Q: What does hybrid DFT (HSE06) give for the (100) surface of CsSrCl3 in P4/mbm (15.5 Å film)?
A: The E_surf is 0.23 J/m2.

Q: What does vdW-DF-cx give for Ca2NiWO6 in P21/c?
A: The largest local magnetic moment (spin contribution) is 1.558 μ_B.
Experimentally, it has an ordered moment of 1.94 μB (for Ni, at 10 K, by neutron diffraction, on a powder).